First-principles data

When hexagonal Al₄AsB₄N₄P₃ (P6̄m2) is calculated with HSE06 hybrid DFT, the computed bandgap is 0.4 eV. When rhombohedral Al₂AsP (R3m) is calculated with PW91, the computed bandgap is 1.4 eV. When a 2D form of rhombohedral InTe (R3m) (2-layer) is calculated with DFT-LDA, the computed bandgap is 0.8 eV. When InTe (P63/mmc) is measured, the band gap is 2.1 eV (film, 1 layer, scanning tunnelling spectroscopy). When trigonal As₂CaCd₂ (P3̄m1) is calculated with PBE0@PBE, the computed bandgap is 1.4 eV. We ran DFT (PBEsol) on a (110)-cut slab of InPbTe₂ (around 13 Å thick, {100} surface in the parent cubic setting, substitutional Sr on the outermost Pb sites) and found that its computed bandgap is 0.0 eV. When the (11-20) surface of CdHgTe2 (R3m) (9.2 Å film) is calculated with HSE06 hybrid DFT, the computed bandgap is 1.6 eV. When monoclinic HfO₄Zr (P2₁/m) is calculated with DFT (PBEsol), the computed bandgap is 4.2 eV. When trigonal Cu₃Ir₃NiPt₂ (P31m) is calculated with DFT (PBE), the computed bandgap is 0.0 eV. When a sheet of SnO (Pmn21) (4 layers) is calculated with optB88-vdW, the computed bandgap is 1.6 eV. Experimentally, SnO (P4/nmm) has an optical gap of 4.2 eV (nanostructure, 1 layer, electron energy-loss onset). When hexagonal HfN₂W(112̄0) surface (P6̄m2) (film 7.3 angstroms in thickness) is calculated with DFT-LDA, the computed bandgap is 0.0 eV. We ran PBE0@PBE on a (110) film of BaTe (about 10 Å thick) and found that its computed bandgap is 3.0 eV. We ran DFT (PBEsol) on Pt2Mo-type Ni₂V(100) surface (Immm) (film 3.7 angstroms in thickness) and found that its computed bandgap is 0.0 eV. We ran HSEsol on orthorhombic NbP₂Ta(010) surface (Imm2) (film 10.0 angstroms in thickness) and found that its computed bandgap is 0.0 eV. We ran HSE06@PBE on a sheet of BiSbSeTe2 (R3m) (2 layers) and found that its computed bandgap is 0.7 eV. When trigonal CGe₂Si₂Sn (P3m1) is calculated with HSE06 hybrid DFT, the computed bandgap is 0.2 eV. When ScZnAlO4 (Imma) is calculated with DFT (PBE), the computed bandgap is 3.6 eV. We ran vdW-DF2 on monoclinic Al₂InN₆Sc₃ (Cm) and found that its computed bandgap is 1.2 eV. We ran HSE06 hybrid DFT on a 2D form of trigonal AuSScSe (P3m1) (2-layer) and found that its computed bandgap is 0.3 eV. When epsilon-NTi₂(100) surface (P4₂/mnm) (film 12.4 angstroms in thickness) is calculated with DFT (PBE), the computed bandgap is 0.0 eV. We ran LAK on monoclinic AgP₂ (P2₁/c) and found that its computed bandgap is 1.1 eV. We ran HSEsol on tetragonal BiO₈V₂Y (I4̄m2) and found that its computed bandgap is 3.9 eV. When Bi0.5Y0.5VO4 (alloy, I41/amd) is measured, the band gap is 2.7 eV (diffuse reflectance onset). When a 2D form of rhombohedral Cl₆NiTi (R3) (1 monolayer) is calculated with DFT (PBE), the computed bandgap is 1.3 eV. When orthorhombic AlAs₃GaIn (Imm2) is calculated with HSE06 hybrid DFT, the computed bandgap is 1.1 eV. We ran DFT (PBEsol) on Cd2ZnS2Se (I-4m2) and found that its computed bandgap is 0.9 eV.